According to r2SCAN meta-GGA, δ-WN (uniaxial strain ∥ [1-100]: -1%) has an atomic volume of 10.2 Å³/atom. In the lab, unstrained WN (P-6m2) shows a volume of 10.23 Å³/atom (diffraction). At the PBE+U level, monoclinic Tb2EuNi2 in C2/m shows an atomic volume of 24.3 Å³/atom. At the DFT (PBEsol) level, SnSi5C6 in P3m1 shows an atomic volume of 11.2 Å³/atom. According to DFT (PBE), tetragonal HfZrSi2O8 in I-4m2 (+0.5% equibiaxial strain in (110)) has an atomic volume of 11.1 Å³/atom.